Compound, Space group, System, Theory, Remark, Result, expt.
MgScZrIr, F-43m, -, HSE06, -, computed gap between the highest occupied and lowest unoccupied levels 0.176 eV; computed largest energy gap near the Fermi level 0.216 eV, -
orthorhombic Sc6InGa5, Immm, -, PBEsol, -, "near-Fermi-level density of states (DOS, window half-width ≈ 0.4 eV) 0.588 states/eV per atom", -
monoclinic Fr4IrO4, C2/m, "neutral iridium vacancy defect, 36 atoms per supercell", PBEsol, not the ground state, average outward displacement of the defect's nearest neighbors 0.626 Å; maximum host-atom displacement 0.638 Å, -
tetragonal ZrPt6Ag, P4/mmm, -, SCAN+rVV10, -, "near-Fermi-level density of states (DOS, window half-width ≈ 0.4 eV) 0.721 states/eV per atom", -
rhombohedral Ba2Pd6AlSb(11-20) surface, R-3m, 13.7 Å thick film, PBEsol, "doubtful: the cells may differ in a second way, such as a distortion that only some of them made, so their differences needn't come from the stated change", work function 4.0 eV, -
monoclinic ordered In0.5Al0.5Se(001) surface, C2/c, 7.4 Å thick film, HSEsol, -, ionization potential (IP) 5.4 eV, -
tetragonal Ru3GeSi2(110) surface, P4/mmm, 4.2 Å thick film, HSE06, doubtful: it includes the strain energy of another functional's geometry, surface formation energy 1.9 J m⁻², -
trigonal Nb3WAl2C2, P3m1, "neutral nitrogen in an interstitial position, 32-atom simulation cell, with respect to the elemental phases", PBEsol, -, energy of formation -1.3 eV, -
LiUFe4P4, Cmmm, -, HSE06, -, "near-Fermi-level density of states (DOS, window half-width ≈ 0.4 eV) 0.413 states/eV per atom", -
monoclinic ordered Cd0.125Zn0.875S0.875Se0.125, Pm, "neutral sulfur vacancy defect (site 1 of 7), 32-atom simulation cell, with respect to the elemental phases", MACE-MPA-0+D3(BJ) (machine-learned potential), -, energy of formation 4.1 eV, -
Pd2B, Pnnm, "P substituting for B, 1 in 8", MVS, -, "near-Fermi-level density of states (DOS, window half-width ≈ 0.4 eV) 0.242 states/eV per atom", -
hexagonal lead sulfide, P63/mmc, -, SOGGA, -, atomic volume 26 Å3/atom, "PbS (Fm-3m): volume 26.06 Å³/atom (250 K, diffraction)"